[AMSET (r2SCAN's bands fitted to HSE06's, with spin-orbit coupling)] copper tantalum palladium telluride (Cu3TaPdTe4) (P-43m), temperature: 300, bands: hse06, carriers: holes, doping: 19: AMSET-predicted Seebeck coefficient α at nh = 10¹⁹ cm⁻³ and T = 300 K = 383 uV/K, AMSET-calculated p-type power factor maximized over carrier concentration at 300 K = 65.4 μW/(cm K²), dimensionless figure of merit at 300 K, optimized over hole concentration, for an assumed phonon thermal conductivity = 1.17
[a fit to the RPA's screening (on r2SCAN's bands)] Fr2NaAlI6 (Fm-3m): range-separation parameter of the model dielectric function = 1.15 Å⁻¹
[DFT (PBEsol)] Ba-Au-Tl compound BaAuTl3 (I4mm): formation energy = -0.4 eV/atom
[r2SCAN+rVV10] gallium chloride (GaCl) (Cmcm): lowest Γ-point optical vibrational wavenumber = -12 1/cm, top of the phonon spectrum at Γ with the LO–TO correction applied = 237 1/cm
[DFT (r2SCAN)] AlPS4 (P-42c): maximum eigenvalue of the hole effective-mass tensor = 6.33 mₑ, energy separation between the highest and second-highest valence bands at the VBM k-point = 0.67 eV, smallest splitting between the lowest and next conduction bands near the conduction band minimum = 0.52 eV, minimum VB1–VB2 splitting over states near the VBM = 0.49 eV, limited electron density-of-states effective mass (r2SCAN) = 0.82 mₑ
[DFT (r2SCAN)] AcBO3 (R3m): static k value = 13
[r2SCAN+D4] mercury bromide (HgBr2) (P-3m1): average volume per atom = 30 Å3/atom [lab value: HgBr2 (Cmc21): volume = 32.73 Å³/atom (diffraction)]
[r2SCAN+rVV10] Tl2BaSnTe4 (I-42m) (remark: without LO-TO splitting): top zone-centre optical mode = 170 1/cm
[r2SCAN+rVV10] Cd5Zr2Se4Cl10 (P2): formation energy = -1.5 eV/atom
[r2SCAN+rVV10] lanthanum chloride (LaCl) (R-3m): current spin polarisation (positive for majority spin) = 64 %, √⟨v_F²⟩ = 2.24 10⁵ m/s, minimum directional plasma frequency = 0.22 eV, ρλ figure of merit = 144.5 10⁻¹⁶ Ω m², minimum ρλ over the transport axes = 101.4 10⁻¹⁶ Ω m², resistivity times electron mean free path along the axis where the product is largest = 951.5 10⁻¹⁶ Ω m²
[DFT (r2SCAN)] Sr6CaH12Br2 (P-6): maximum thickness-mode coupling k_t² for longitudinal bulk acoustic waves = 0.3 %, piezoelectric charge coefficient d33 along the direction of its maximum = 2.6 pC/N, largest e33 over all crystal orientations = 0.13 C/m², maximum e31,f = 0.17 C/m², highest longitudinal piezoelectric g constant = 28.6 mV m/N, maximum energy harvesting figure of merit e31,f²/ε = 0.3 GPa
[DFT (r2SCAN)] CsHBr2 (C2/m): total magnetic moment per atom = 0.0 μ_B/atom
[r2SCAN+rVV10] cesium sodium magnesium phosphide (CsNa2MgP) (P4/nmm): total magnetic moment per atom = 0.0 μ_B/atom
[r2SCAN, static, by perturbation theory] cesium niobium molybdenum oxide (CsNbMoO6) (Cc): powder d_eff in the static limit = 8.69 pm/V, maximum static nonlinear optical coefficient d over all directions for parallel polarisations = 12.69 pm/V
[DFT (r2SCAN)] Li2GeO3 (P61): static k value = 7 [lab value: Li2GeO3 (Cmc21): static permittivity = 9.5 (single crystal, SAW substrate)]
[DFT (r2SCAN)] terbium copper telluride (TbCuTe2) (P3m1): formation energy = -1.1 eV/atom
[DFT (r2SCAN)] calcium cadmium tungsten oxide (Ca2CdWO6) (P21/c): formation energy = -2.6 eV/atom
[DFT (PBEsol)] Ba-Co-Ga-Al compound BaCo2Ga6Al3 (P6/mmm): phonon contribution to the resistivity at T = 300 K along the best-conducting axis = 11.97 μΩ-cm, maximum-to-minimum directional resistivity ratio = 2.12, Ziman resistivity ρe-ph at T = 77 K = 3.00 μΩ-cm, temperature coefficient of the phonon-limited resistivity at 300 K = 0.36 % per K, electron momentum relaxation time at 300 K (Drude model) = 25.5 fs, ħω_p (PBEsol) = 3.22 eV
[DFT (r2SCAN)] Ti-Be compound Ti2Be (I4/mcm): total magnetic moment per atom = 0.0 μ_B/atom
[PBEsol, for the best-conducting or the mean polarisation] thorium magnesium telluride (Th2MgTe) (Fm-3m), wavelength: 633, thickness: 10: lowest plasmon energy for the electric field along the most conductive direction or averaged over directions = 13.85 eV
[DFT (r2SCAN)] Cd2PI (Pna21): mass density = 4.92 g/cm^3, decomposition energy ΔEd (compound minus competing phases) = -18 meV/atom, cohesive energy per atom = 2.10 eV/atom
[DFT (r2SCAN)] Cu2SeS (P3m1): formation energy = -0.2 eV/atom
[DFT (r2SCAN)] Mg-Ag-In compound MgAg2In (Fm-3m): formation energy = -0.2 eV/atom
[DFT (PBEsol)] lanthanum bismuth nitride (La3BiN) (Pm-3m): clean-limit coherence length = 84 nm, twice the first moment of the Eliashberg function α²F(ω) = 188 meV², relative spread of the superconducting gap Δk across the Fermi surface = 39 %, clean-limit London penetration depth = 54 nm, Allen–Dynes logarithmic average frequency = 9.3 meV